Computed values

orthorhombic Re2VTa2 (#63) was studied in the bands' velocities (r²SCAN, with PBEsol's spin-orbit correction), where its ħω_p (r2SCAN, incl. any SOC correction) equals 4.48 eV. Within r2SCAN, monoclinic FeMn2C (#14) is found to have a modulus of elasticity in shear of 65 GPa and a modulus of elasticity of 165 GPa. Within r2SCAN, monoclinic Cr2N (#14) is found to have a modulus of elasticity in shear of 125 GPa and a modulus of elasticity of 287 GPa. In the lab, Cr2N (hexagonal, P-31m) shows a Young's modulus of 313.8 GPa. trigonal Ga2HgTe2 (#164) was studied in r²SCAN+rVV10, where its modulus of elasticity in shear equals 8 GPa and its modulus of elasticity equals 21 GPa. pyrite-type ZnS2 was studied in r2SCAN, where its theoretical minimum direct band gap equals 2.01 eV. Within r2SCAN, monoclinic Lu2Si2O7 (#14) is found to have a modulus of elasticity in shear of 74 GPa and a modulus of elasticity of 191 GPa. When Lu2Si2O7 (C2/m) is measured, the Young's modulus is 178 GPa. Within r2SCAN, the (101) surface of AgGeSbO5 (Pna21) (remark: may be polar) is found to have a surface energy σ of 1.05 J/m². chalcopyrite AgTlTe2 (102) was studied in r²SCAN+rVV10, where its surface energy σ equals 0.37 J/m². Within r2SCAN, γ-MoC (spin-orbit: if heavy) is found to have a r2SCAN square-wire resistivity ρ (w = 8 nm, T = 300 K, any SOC correction included) of 22.5 μΩ-cm. Within Boltzmann equation in r²SCAN, cubic Ga12HgRb4Sb6P4 (#217) (temperature: 300) is found to have a mean relative phonon linewidth at 300 K (BTE, r2SCAN) of 0.94 %. Within r2SCAN, orthorhombic HgSe (#62) is found to have a V/N of 28.9 A^3/atom. In experiments on HgSe (F-43m), the volume is 28.15 Å³/atom (diffraction). rhombohedral CuLaO3 (#167) was studied in r2SCAN, where its enthalpy of formation equals -2.27 eV per atom. Within r²SCAN with the coupling to phonons, orthorhombic Al2PtSc (#63) is found to have a r2SCAN Sommerfeld coefficient of 4.79 mJ/(mol K²). Within r²SCAN+U, monoclinic Fe4O5 (#4) is found to have a net magnetization of 0.00 T and an energy by which FM order is favored over the best competing order of -90 meV per magnetic atom. trigonal Co2Fe7 (01-11) (#164) was studied in r2SCAN, where its work function φ equals 3.89 eV. MgAgAs (F-43m) was studied in PBEsol, where its V/N equals 20.2 A^3/atom. Experiment gives it a volume of 20.25 Å³/atom (diffraction). monoclinic HfTb3S6 (#11) was studied in r²SCAN+rVV10, where its V/N equals 20.3 A^3/atom. Within r²SCAN+U, ScCm7Mo6O30 (P1) is found to have a D_calc of 8.37 g/cc and a ΔE vs. competing phases of 52 meV/atom. Within a thermal average over PBEsol's bands (fitted to HSE06's), trigonal Mg2BaSb2 (#164) (carriers: electrons) is found to have an n-type conductivity effective mass from HSE06 bands of 0.344 m0. Within r2SCAN, tetragonal W4YbC4 (120) (#87) is found to have a surface energy σ of 2.41 J/m². Within HSE06, hauerite (MnS2) (#205) is found to have a theoretical minimum direct band gap of 2.40 eV. Within phonons at Γ and the response to a field (r²SCAN), cubic PtYSb (#216) (temperature: 900, bands: hse06, carriers: holes, doping: 19) is found to have a static dielectric constant used in AMSET of 19.3 and an effective polar-optical-phonon (POP) energy of 19 meV. MgSi10C10 (P3m1) (temperature: 300) was studied in r2SCAN, where its lattice contribution to the thermal conductivity at 300 K, maximized over direction (Boltzmann equation, r2SCAN functional) equals 138.16 W m⁻¹ K⁻¹, its lattice contribution to the thermal conductivity at 300 K (directional average, single isotope per element, r2SCAN + BTE) equals 126.41 W m⁻¹ K⁻¹, its four-phonon scattering rate of heat-carrying phonons normalized to their total rate at 300 K (Boltzmann equation, r2SCAN functional) equals 4.5 %, its cutoff MFP giving half of the total lattice thermal conductivity at 300 K by the BTE with the r2SCAN meta-GGA equals 93.5 nm, its aa component of the lattice thermal conductivity tensor at 300 K (BTE with r2SCAN force constants) equals 138.16 W m⁻¹ K⁻¹ and its r2SCAN lattice thermal conductivity κ_L in the b direction at 300 K from the phonon Boltzmann equation equals 138.16 W m⁻¹ K⁻¹. cubic Sc2O3 (#206) (temperature: 300) was studied in Boltzmann equation in r²SCAN, where its average lattice thermal conductivity at 300 K (r2SCAN) equals 14.2 W m⁻¹ K⁻¹, its smallest principal value of the lattice thermal conductivity tensor at 300 K from the Boltzmann transport equation with r²SCAN equals 14.22 W m⁻¹ K⁻¹, its κ_ph anisotropy ratio (max/min, 300 K, r2SCAN-BTE) equals 1.00, its mean relative phonon linewidth at 300 K (BTE, r2SCAN) equals 1.15 % and its wave-like tunneling fraction of the lattice thermal conductivity at 300 K from the Boltzmann transport equation with r2SCAN equals 8.81 %. Measurements on it find a thermal conductivity of 18 W/(m K) (cubic).